Task: estimate the HSE result for PdAuCu2In8 (No. 139).
Answer: volume 22 Å³/atom

Task: estimate the r2SCAN+SOC result for K2Cd (No. 191).
Answer: volume 43 Å³/atom

Task: estimate the CHGNet 0.3.0 (machine-learned potential) result for AlB2-type HfB2 (No. 191) (+2% axial strain in the [0001] direction).
Answer: volume 10 Å³/atom
When unstrained HfB2 (P6/mmm) is measured, the volume is 9.90 Å³/atom (diffraction).

Task: estimate the r²SCAN result for InB3P3As (Cm) (-0.5% biaxial strain in the (001) plane).
Answer: volume 15 Å³/atom

Q: What does GGA-PBEsol give for TaCu4Al3 (No. 123)?
A: The volume is 13 Å³/atom.

Q: What does GGA-PBEsol give for PtCuPTe2 (Cmc21)?
A: The volume is 21 Å³/atom.

Q: What does GGA-PBEsol give for AlCo2 (No. 227)?
A: The volume is 12 Å³/atom.

Task: estimate the HSE result for Pb2ZnO3 (No. 164).
Answer: volume 15 Å³/atom